DFT results

Compound	Space group	System	experiment	Method	Result
ordered Ga₀.₂₅Al₀.₇₅N	R3m, no. 160	-	-	r²SCAN	static permittivity 8.4
AlNb₂MoW₂	C2/m, no. 12	-	-	r²SCAN	longitudinal speed of sound in a polycrystal 5.208 km/s; transverse speed of sound in a polycrystal 2.432 km/s; elastic Debye temperature 321.4 K
Bi₂S₂Se	R3̄m, no. 166	ε_[11̄00] = -0.8%, uniaxial	-	r2SCAN+D3(BJ)	lowest optical phonon at the zone centre (negative if imaginary) 42.34 cm⁻¹
TiWZn4	P4/mmm	-	-	HSE06	volume 14.8 Å³ per atom
ordered Ba₁.₅Sr₀.₅N₂Cl	P1, no. 1	-	-	PET-OMat-S (machine-learned potential)	volume 23.5 Å³ per atom
ZnO	P4₂/mmc, no. 131	-	ZnO (P63mc): volume = 11.80 Å³/atom (diffraction)	r²SCAN	volume 11.8 Å³ per atom
ScAlN2	Pmm2	-	-	PBEsol	volume 9.8 Å³ per atom
RbSrMg₄	F4̄3m, no. 216	-	-	r²SCAN	energy of formation 0.09 eV per atom